First-principles data

A (100)-oriented film of ZnAuNi2 (about 8 Å thick (on the ordered crystal's own axes), with Cu for the outermost Au) was studied in DFT-PBEsol, where its magnetic moment equals 0.05 μB/atom. SnTeS [P42mc] was studied in HSE06+D3(BJ), where its calculated band gap equals 0.00 eV. Sb_{Te} (next to 3 Hg and 1 Zn) in ordered Hg0.5Zn0.5Te [Pmn21, No. 31] (1 in 16) was studied in DFT-PBEsol, where its substitution energy equals 0.95 eV. The (010) surface of NaGaO2 [Pna21] (3.6 Å film) was studied in BEEF-vdW, where its calculated band gap equals 2.18 eV. TcSrO3 [Imma, No. 74] was studied in SCAN, where its density of states within about 0.4 eV of the Fermi level equals 0.641 states/eV per atom. O_{i}⁰ in ZrSSe [P63mc, No. 186] (24-atom cell) was studied in HSE06+D3(BJ), where its calculated widest gap near the Fermi level equals 1.454 eV and its calculated gap between filled and empty levels equals 1.454 eV. In the lab, undoped ZrSSe (alloy, P-3m1) shows a band gap of 1.32 eV (optical absorption). Within r2SCAN+D4, Sb_{Ga}⁰ (next to 4 P) in ordered GaP0.625Sb0.375 [R3, No. 146] (32-atom cell, from the pure elements) is found to have a formation energy of 0.93 eV. Within HSEsol+SOC, a (100) film of HfTi2O (about 9 Å thick (on the ordered crystal's own axes), with Ge for the outermost Ti) is found to have a calculated band gap of 0.00 eV. Within PBE0, BaCaSbBr [R-3m] is found to have a calculated widest gap near the Fermi level of 3.343 eV and a calculated gap between filled and empty levels of 3.343 eV. Within MACE-MPA-0 (machine-learned potential), Ni4Rh2WNb [Cmmm, No. 65] is found to have an energy of mixing from WRhNi2 and NbRhNi2 in the P4/mmm structure of -16.24 meV/atom. Within DFT-PBEsol, Cu3Ag2 [R-3m, No. 166] is found to have a volume of 13.7 Å³/atom. Cu_{Pt} (next to 2 Pt, 4 Si, 4 Ti and 2 Zr) in Pt2TiZrSi2 [Pmc21, No. 26] (1 in 8) was studied in DFT-r2SCAN, where its density of states within about 0.4 eV of the Fermi level equals 0.398 states/eV per atom.